Task: estimate the PBE result for monoclinic LuInGaAlO6 (Cm, no. 8).
Answer: lattice constant a 12.08 Å, b-axis length 3.262 Å, c 6.061 Å, volumetric mass density 6.752 g/cm3, mean NN distance 1.941 Å and β angle of the conventional unit cell 96.72 deg

Q: What does PBE give for YScN2 (C2/m)?
A: The lattice constant a is 11.06 Å, the b-axis length is 3.339 Å, the c is 5.800 Å, the volumetric mass density is 5.097 g/cm3 and the mean NN distance is 2.304 Å.

Task: estimate the PBE result for MgZnSe2 (P3m1).
Answer: lattice constant a 4.143 Å, c 6.785 Å, volumetric mass density 4.077 g/cm3 and mean NN distance 2.510 Å

Task: estimate the PBEsol result for orthorhombic sodium germanate (Na2GeO3) (Cmc21, no. 36).
Answer: lattice constant a 10.88 Å, b-axis length 6.251 Å, c 4.911 Å, volumetric mass density 3.314 g/cm3 and mean NN distance 1.931 Å
As measured, it has a = 10.85, b = 6.21, c = 4.91 Å (diffraction, on the paper's own axes) and a density of 3.31 g/cm³ (295 K).

Task: estimate the PBE result for rhombohedral V2MnCoAs2 (R3m, no. 160).
Answer: lattice constant a 3.920 Å, c 19.02 Å, volumetric mass density 7.196 g/cm3, mean NN distance 2.359 Å, shortest Mn–neighbor distance in the first coordination shell 2.294 Å and longest center-to-vertex distance in the Mn coordination polyhedron 2.406 Å

Task: estimate the PBEsol result for trigonal caesium hexafluorotitanate (Cs2TiF6) (P-3m1, no. 164).
Answer: lattice constant a 6.150 Å, c 4.996 Å, volumetric mass density 4.339 g/cm3, mean NN distance 2.153 Å, shortest Cs–neighbor distance in the first coordination shell 3.115 Å and longest center-to-vertex distance in the Cs coordination polyhedron 3.239 Å
Experimentally, it has a = 6.213, c = 5.004 Å (295 K, diffraction) and a density of 4.1 g/cm³.

Q: What does PBEsol give for orthorhombic HfTi3Si8 (Amm2, no. 38)?
A: The lattice constant a is 7.160 Å, the b-axis length is 3.562 Å, the c is 13.65 Å, the volumetric mass density is 5.217 g/cm3 and the mean NN distance is 2.501 Å.

Task: estimate the PBEsol result for orthorhombic copper germanium telluride (Cu2GeTe3) (Imm2, no. 44) ((100) biaxial strain, ε = +1%).
Answer: lattice constant a 4.232 Å, b-axis length 12.69 Å, c 5.924 Å, volumetric mass density 6.083 g/cm3, mean NN distance 2.553 Å and shortest Ge–neighbor distance in the first coordination shell 2.631 Å
Measurements on Cu2GeTe3 (Imm2) find a = 4.212 Å (X-ray powder diffraction, on the paper's own axes). Measurements on unstrained Cu2GeTe3 (phase not stated) find a density of 5.92 g/cm³.

Task: estimate the PBE result for orthorhombic Sn2GeSiO8 (Pmmm, no. 47).
Answer: lattice constant a 3.035 Å, b-axis length 6.424 Å, c 6.579 Å, volumetric mass density 6.035 g/cm3 and mean NN distance 1.902 Å

Task: estimate the PBEsol result for monoclinic SnSi2O6 (C2, no. 5) ((100) biaxial strain, ε = -1.2%).
Answer: lattice constant a 9.287 Å, b-axis length 4.812 Å, c 5.618 Å, volumetric mass density 3.583 g/cm3, mean NN distance 1.661 Å and shortest O–neighbor distance in the first coordination shell 1.622 Å

Q: What does PBEsol give for sarcopside-type Ni3P2O8?
A: The lattice constant a is 5.770 Å, the b-axis length is 4.664 Å, the c is 10.06 Å, the volumetric mass density is 4.490 g/cm3, the mean NN distance is 1.660 Å and the β angle of the conventional unit cell is 91.12 deg.
Measurements on it find a = 5.83, b = 4.7, c = 10.107 Å (diffraction, on the paper's own axes).

Task: estimate the LDA result for NaTaSO2 (P4/mmm) (+1% biaxial strain in the (110) plane).
Answer: lattice constant a 3.904 Å, c 4.963 Å, volumetric mass density 5.883 g/cm3, mean NN distance 2.215 Å, shortest Na–neighbor distance in the first coordination shell 2.738 Å and longest center-to-vertex distance in the Na coordination polyhedron 2.784 Å

Task: estimate the LDA result for monoclinic NiAl4 (C2/m, no. 12) (15 GPa).
Answer: lattice constant a 8.692 Å, b-axis length 2.675 Å, c 6.370 Å, volumetric mass density 4.367 g/cm3, mean NN distance 2.473 Å and shortest Ni–neighbor distance in the first coordination shell 2.453 Å

Task: estimate the PBE+D3(BJ) result for orthorhombic AlB7N8 (Cmm2, no. 35).
Answer: lattice constant a 5.187 Å, b-axis length 12.94 Å, c 4.479 Å, volumetric mass density 2.372 g/cm3 and mean NN distance 1.471 Å

Q: What does PBEsol give for Ti2CoNi3Si6 (Amm2) (+3% uniaxial strain along [001])?
A: The lattice constant a is 3.818 Å, the b-axis length is 10.86 Å, the c is 7.930 Å, the volumetric mass density is 5.040 g/cm3, the mean NN distance is 2.341 Å and the shortest Ni–neighbor distance in the first coordination shell is 2.335 Å.

Q: What does r²SCAN give for monoclinic SrZn2N2 (P2/m, no. 10)?
A: The lattice constant a is 4.073 Å, the b-axis length is 3.398 Å, the c is 5.606 Å, the volumetric mass density is 5.510 g/cm3, the mean NN distance is 2.094 Å and the β angle of the conventional unit cell is 106.9 deg.